compound  space group  case  functional  remark  result  experiment
InGaAlN3  P21  (001) surface, 9.8 Å film  SCAN  -  ionisation energy 6.28 eV  -
(101̄0) hcp Hf surface  P6₃/mmc  16.6 Å thick film  PW91  doubtful: it includes the strain energy of another functional's geometry  E_surf 1.84 J m⁻²  -
tetragonal PdAu₂  I4/mmm  -  PBE  -  mean Fermi speed 7.891 10⁵ m/s  -
(101̄0) hexagonal HfSiO₄ surface  P6₃mc  5.1 Å thick film  PBEsol  -  ionisation energy 7.68 eV  -
(112̄0) trigonal Ga₂AlP₂As surface  P3m1  3.9 Å thick film  PBE+D3  doubtful: it includes the strain energy of another functional's geometry  E_surf 0.77 J m⁻²  -
PdNiInSb  Pmn21  (100) surface, 3.6 Å film  PBEsol  -  E_surf 0.97 J m⁻²  -
AlB2  P6/mmm  -  r2SCAN  -  electronic DOS in a window of about ±0.4 eV centered on the Fermi energy 0.121 states/eV per atom  -
tetragonal CeO₂  I4₁/amd  neutral Vac_Ce, in the cerium-rich limit, using a cell of 30 atoms  SevenNet-l3i5 (machine-learned potential)  -  E_form 16.32 eV  -
(100) tetragonal CuBiOTe surface  P4/nmm  8.0 Å thick film  PBEsol+D3  doubtful: it includes the strain energy of another functional's geometry  E_surf 0.67 J m⁻²  -
fluorite-type CoSi2  Fm-3m  (111) surface, 15.4 Å film  LDA  doubtful: it includes the strain energy of another functional's geometry  E_surf 1.77 J m⁻²  -
NiGe  -  (100) film, about 8 Å thick, with Si for the outermost Ge  rVV10  -  electronic DOS in a window of about ±0.2 eV centered on the Fermi energy 0.544 states/eV per atom  -
monoclinic Li₅Al₄  C2/m  Zn_Al (next to 3 Al and 11 Li), sublattice concentration 1/32  r2SCAN  -  electronic DOS in a window of about ±0.4 eV centered on the Fermi energy 0.153 states/eV per atom  -
(112̄0) trigonal In₃PAs₂ surface  P3m1  8.6 Å thick film  HSE06+D3(BJ)  -  calculated lowest direct bandgap 1.562 eV  bulk In3PAs2 (alloy, F-43m): band gap = 0.7 eV (0 K, transmission edge and photoluminescence)
trigonal TaNb₂C₃  P3̄m1  Sb_Nb, sublattice concentration 1/8  BLYP  doubtful: it includes the strain energy of another functional's geometry  substitutional energy 6.66 eV  -
trigonal Y₂O₂Se  P3̄m1  neutral Vac_O, supercell of 30 atoms  PBE  -  mean radial displacement of the defect's first coordination shell (positive outward) 0.066 Å; largest displacement magnitude among host-lattice atoms 0.076 Å  -
(112̄0) hexagonal RbLi₄La surface  P6/mmm  7.8 Å thick film  PW91  doubtful: it includes the strain energy of another functional's geometry  E_surf 0.27 J m⁻²  -